| formula | space group | case | functional | remark | result | lab value |
|---|---|---|---|---|---|---|
| In3La | Pm-3m | - | PET-OMAD-S (machine-learned potential) | - | elastic constant C44 30.32 GPa; Poisson's ratio (Hill average) 0.297; longitudinal speed of sound in a polycrystal 3.495 km/s; transverse speed of sound in a polycrystal 1.879 km/s; elastic Debye temperature 210.9 K | Debye temperature 170 K (AuCu3 type, calorimetric, specific heat) |
| orthorhombic PtAgCuAl | Pmmm | - | TPSS | - | calculated band gap 0.00 eV | - |
| WSeTe | - | two-dimensional structure | PBE | doubtful | electron affinity 3.92 eV | - |
| B2 TiAu | Pm-3m | - | PBE | - | density of states within about 0.2 eV of the Fermi level 1.171 states/eV per atom; mean Fermi velocity 2.726 10⁵ m/s; spin polarisation near the Fermi level 24.87 %; shear modulus (Hill average) 33.62 GPa; Young's modulus (Hill average) 93.10 GPa; elastic constant C11 149.4 GPa | - |
| cubic ScRuGa<sub>2</sub> | Fm-3m | - | r2SCAN+SOC | - | formation energy -0.57 eV/atom | - |
| cubic Rb<sub>4</sub>GeS<sub>4</sub> | P-43m | ε<sub>biax</sub> = -3% in the (001) plane | PBEsol | - | volume 30.1 Å³/atom | - |
| Sr3ZrHf2O9 | P4/mmm | - | r²SCAN | - | density 6.765 g/cm³; mean distance to the nearest neighbour 2.226 Å; lattice constant a 4.120 Å; lattice constant c 12.36 Å; mean distance from the Hf site to its 6 nearest neighbours 2.057 Å | - |
| Li3P | Fm-3m | - | SevenNet-0 (machine-learned potential) | - | bulk modulus 36 GPa | Li3P (hexagonal Na3As-type, P63/mmc): bulk modulus 30 GPa (powder, 300 K, XRD pressure-volume data) |
| orthorhombic FePt<sub>3</sub>Pd<sub>2</sub> | Pmmm | keeping the FePt<sub>3</sub>Ni<sub>2</sub> lattice | PBE | - | largest spin moment on one atom 2.899 μB | - |
| tetragonal SnSi<sub>2</sub> | I-4m2 | -2.25% (001) biaxial strain, out-of-plane dimension fixed | PET-OMAD-S (machine-learned potential) | - | energy relative to the unstrained cell 12.23 meV/atom; mean in-plane stress, positive in tension -3.744 GPa | - |
| Na2YS2F | Cmmm | - | r²SCAN | - | volume 21.8 Å³/atom | - |
| trigonal TbSeVO<sub>6</sub> | P-31c | - | PBE+U | - | formation energy -2.36 eV/atom | - |